First-principles data

We ran PET-MAD-S 1.6 (machine-learned potential) on HfZrTi2Ge8 (space group Pmm2) (2 + 2 superlattice) and found that its volume per atom is 17 Å^3/atom. We ran r2SCAN on Cd1 Mg1 Se1 Te1 (space group Cm) (4 + 4 superlattice) and found that its volume per atom is 25 Å^3/atom. When Heusler Co2MnGa is calculated with PBEsol, the volume per atom is 11 Å^3/atom. Experimentally, Nb1 Pd3 (I4/mmm) has a volume of 15.01 Å³/atom (diffraction). We ran PBEsol on Nb1 Pd3 (space group Pmmn) and found that its volume per atom is 15 Å^3/atom. When Cd2 Ge1 N4 Si1 (space group I-4) (3 + 3 superlattice) is calculated with HSE06, the volume per atom is 12 Å^3/atom. We ran PBEsol on Ba1 Bi4 Sr1 Zn4 (space group P4/mmm) (1 + 1 superlattice) and found that its volume per atom is 27 Å^3/atom. When Al3 Ni1 Ru1 (space group Cmme) (2 + 2 superlattice) is calculated with PBEsol, the volume per atom is 13 Å^3/atom. In experiments on GaP (F-43m), the volume is 20.24 Å³/atom (diffraction). We ran r2SCAN on wurtzite gallium monophosphide (space group P63mc) and found that its volume per atom is 20 Å^3/atom. We ran r2SCAN on Hf3Zr3FeSe2 (space group P31m) (2 + 2 superlattice) and found that its volume per atom is 19 Å^3/atom. When NbVRu4Zn2 (space group P4/mmm) (1 + 1 superlattice) is calculated with PET-MAD-S 1.6 (machine-learned potential), the volume per atom is 14 Å^3/atom. We ran PBEsol on Mg2 N4 Si1 Sn1 (space group Pm) (2 + 2 superlattice) and found that its volume per atom is 12 Å^3/atom. When Al5 Ir1 (space group P4/mmm) is calculated with PBEsol, the volume per atom is 15 Å^3/atom. Experiment gives Y2O3 (Ia-3) a volume of 14.81 Å³/atom (diffraction). We ran PBEsol on A-type yttrium(III) oxide and found that its volume per atom is 13 Å^3/atom. Measurements on GaN (P63mc) find a volume of 11.52 Å³/atom (diffraction). When zinc-blende gallium mononitride (space group F-43m) is calculated with PET-MAD-S 1.6 (machine-learned potential), the volume per atom is 11 Å^3/atom. We ran PBEsol on C1 N2 Ti3 Zr3 (space group P31m) (1 + 1 superlattice) and found that its volume per atom is 14 Å^3/atom. We ran HSE06 on As2 Ba1 Ca1 Cd2 Mg1 Sb2 Sr1 (space group Cm) (2 + 2 superlattice) and found that its volume per atom is 29 Å^3/atom.